{"compound": "chalcopyrite MgSiP2", "space_group": "I-42d", "measured": "band gap = 2.34 eV (chalcopyrite, UV-vis-NIR transmittance)", "method": "an optimally tuned hybrid", "calculated band gap [eV]": 2.2}
{"compound": "G-La₂O₇Si₂", "space_group": "No. 14", "method": "DD-r²SCANH with spin-orbit coupling", "calculated band gap [eV]": 8.5}
{"compound": "hexagonal K₂O₉Si₃Ti", "space_group": "No. 176", "method": "r²SCAN+rVV10", "calculated band gap [eV]": 3.9}
{"compound": "tetragonal Cu₃FeS₄", "space_group": "No. 121", "method": "r2SCAN meta-GGA", "calculated band gap [eV]": 0.0}
{"compound": "ZrGa8C7", "space_group": "R-3m", "method": "HSE06 hybrid DFT", "calculated band gap [eV]": 0.4}
{"compound": "rhombohedral Al₃CoTa₂", "space_group": "No. 166", "method": "r2SCAN meta-GGA", "calculated band gap [eV]": 0.0}
{"compound": "cubic Ba₂INaO₆", "space_group": "No. 225", "method": "HSE06 hybrid DFT", "calculated band gap [eV]": 4.5}
{"compound": "hexagonal AlN₂Zr₄", "space_group": "No. 194", "method": "r2SCAN meta-GGA", "calculated band gap [eV]": 0.0}
{"compound": "orthorhombic NiTaTe₅", "space_group": "No. 63", "method": "r²SCAN+rVV10", "calculated band gap [eV]": 0.0}
{"compound": "pyrochlore O₇Tb₂Ti₂", "method": "HSE06 hybrid DFT", "remark": "4f levels left out", "calculated band gap [eV]": 4.5}
{"compound": "GaVO4", "space_group": "I-4", "method": "an optimally tuned hybrid with spin-orbit coupling", "calculated band gap [eV]": 6.2}
{"compound": "CuCd2GaS4", "space_group": "I-42m", "method": "HSE06 hybrid DFT", "calculated band gap [eV]": 1.9}
{"compound": "orthorhombic Be₂CdSe₃", "space_group": "No. 43", "method": "r2SCAN meta-GGA", "calculated band gap [eV]": 2.9}
{"compound": "Ga3Mo(NO2)4(NO3)16", "space_group": "P1", "method": "HSE06 hybrid DFT", "calculated band gap [eV]": 1.8}
{"compound": "monoclinic MoN₄Sc₃", "space_group": "No. 13", "method": "r²SCANh", "calculated band gap [eV]": 1.3}
{"compound": "MgRh6Si3Sb", "space_group": "P-6m2", "method": "r2SCAN meta-GGA", "calculated band gap [eV]": 0.0}
{"compound": "wurtzite AsTl", "method": "r²SCAN+rVV10", "calculated band gap [eV]": 0.0}
{"compound": "Cs4Sc4TaP7S28", "space_group": "P1", "method": "HSEsol", "calculated band gap [eV]": 3.0}
{"compound": "tetragonal BaO₄W", "method": "HSE06 hybrid DFT", "calculated band gap [eV]": 6.4}
{"compound": "monoclinic BCd₈Hg₂₄Te₃₂", "space_group": "No. 8", "system": "no spin", "method": "r²SCAN+rVV10", "calculated band gap [eV]": 0.0}
{"compound": "SrIn2Se2S2", "space_group": "Cccm", "method": "HSE06 hybrid DFT", "calculated band gap [eV]": 2.9}
{"compound": "chalcopyrite-type BeP₂Si", "method": "DD-RSH-CAM", "calculated band gap [eV]": 1.9}
{"compound": "rhombohedral AlLu₃O₆", "space_group": "No. 148", "method": "HSE06 hybrid DFT", "calculated band gap [eV]": 6.1}
{"compound": "tetragonal Ga₄Sb₂SnTe", "space_group": "No. 121", "system": "start: r²SCAN", "method": "GW (G0W0 from r²SCAN)", "calculated band gap [eV]": 0.6}
{"compound": "hexagonal Bi₂Ge₂Te₅", "space_group": "No. 164", "method": "HSE06 hybrid DFT", "calculated band gap [eV]": 1.0}
{"compound": "tetragonal Ga₂GeTe", "space_group": "No. 122", "method": "r2SCAN meta-GGA", "calculated band gap [eV]": 0.7}
{"compound": "monoclinic BSe₃Tl₃", "space_group": "No. 11", "method": "r²SCANh", "calculated band gap [eV]": 1.7}
{"compound": "monoclinic O₅₆PSe₇Te₁₆", "space_group": "No. 8", "method": "HSE06+D3", "calculated band gap [eV]": 0.0}
{"compound": "Ba4Hf3O10", "space_group": "I4/mmm", "method": "DD-r²SCANH with spin-orbit coupling", "calculated band gap [eV]": 6.2}
{"compound": "tetragonal ordered BaZr₀.₇₅Ti₀.₂₅O₃", "space_group": "No. 123", "method": "HSE06 hybrid DFT", "calculated band gap [eV]": 3.4}
{"compound": "trigonal ordered GaSe₀.₅S₀.₅", "space_group": "No. 164", "method": "HSE06 hybrid DFT", "calculated band gap [eV]": 2.1}
{"compound": "tetragonal Ba₃Hf₂O₇", "space_group": "No. 139", "method": "G0W0 with spin-orbit coupling", "calculated band gap [eV]": 5.7}